Crystal	Symmetry	Theory	Remark	Result	observed
CsSbClF3	I-42m	r2SCAN shifted to the HSE06 gap	-	refractive index at long wavelengths 1.69; electronic permittivity 2.87; refractive index at 589 nm 1.73; birefringence at long wavelengths 0.153; birefringence at 589 nm 0.183; Abbe number 25	-
SrPd5In7	Imm2	r2SCAN	-	volume 20 Å³ per atom	-
Sc2RuZn	P4/mmm	r2SCAN	-	states at the Fermi level 0.57 per eV per atom	-
CeSiO4	I4_1/amd	r2SCAN	-	bulk over shear modulus 2.71; longitudinal sound speed 7.03 km/s; transverse sound speed 3.49 km/s; mean sound speed 3.92 km/s; Debye temperature 500 K; minimum lattice thermal conductivity 1.4 W/(m K)	-
Nb4AgGaC2	P-6m2	r2SCAN	metallic, and in good metals electrons carry most of the heat	bulk over shear modulus 2.24; longitudinal sound speed 5.92 km/s; transverse sound speed 3.13 km/s; mean sound speed 3.50 km/s; Debye temperature 424 K; minimum lattice thermal conductivity 1.1 W/(m K)	-
AgCrZrSe4	Imma	HSE06	-	calculated least direct gap 0.97 eV	-
BaLa3Cr3TiO12	Pmmm	r2SCAN+U	-	mean Bader basin volume (Ba) 20.0 Å³; mean Bader basin volume (La) 17.6 Å³; mean Bader basin volume (Cr) 7.1 Å³; mean Bader basin volume (Ti) 6.5 Å³; mean Bader basin volume (O) 11.5 Å³	-
BaBiF6	R-3m	r2SCAN shifted to the HSE06 gap	-	calculated onset above band gap 0.34 eV; onset of direct absorption at 10 per μm 1.59 eV; direct absorption at 589 nm 0.00 per μm; efficiency of an ideal solar cell 0.5 μm thick by direct absorption 7.9 %	-
K2Cr2GeSe6	C2/m	r2SCAN+rVV10 shifted to the HSE06 gap	-	refractive index at 589 nm (nearly perpendicular to the ab plane) 2.78; refractive index at 589 nm (along b) 2.86; refractive index at 589 nm (at 6° from a) 3.04	-
Dy4Bi2S9	Pnma	r2SCAN	-	nearest neighbours (Bi–S) 2.63 Å; nearest neighbours (Dy–S) 2.70 Å	-
BiSc2TaO8	Cmmm	r2SCAN	-	distance to the next valence band 0.49 eV	-
C13H15ClO7	P1	r2SCAN+rVV10	-	volume 9 Å³ per atom	volume 9.43 Å³/atom (293 K, diffraction)
GdAu2Si2	I4/mmm	r2SCAN	-	reflectance (450 nm) 49 %; reflectance (550 nm) 52 %; reflectance (633 nm) 50 %; reflectance (650 nm) 50 %	-
AgPI3	P-1	r2SCAN+rVV10	-	field gradient Vzz (Ag) 5.73 ×10²¹ V/m²; field gradient's asymmetry (Ag) 0.42; field gradient Vzz (P) -9.93 ×10²¹ V/m²; field gradient's asymmetry (P) 0.40	-
CuSe2Cl	P2_1/c	r2SCAN+rVV10	-	electron mass within layers 0.94 m_e; electron density of states mass 0.95 m_e; effective density of conduction states at 300 K 2.3e+19 per cm³; distance to the next conduction band 0.23 eV; hole mass 1.7 m_e; hole mass within layers 1.1 m_e	-
In7Te	Fm-3m	r2SCAN	-	interband ε2 (3 eV) 11; interband ε2 (5 eV) 2.2	-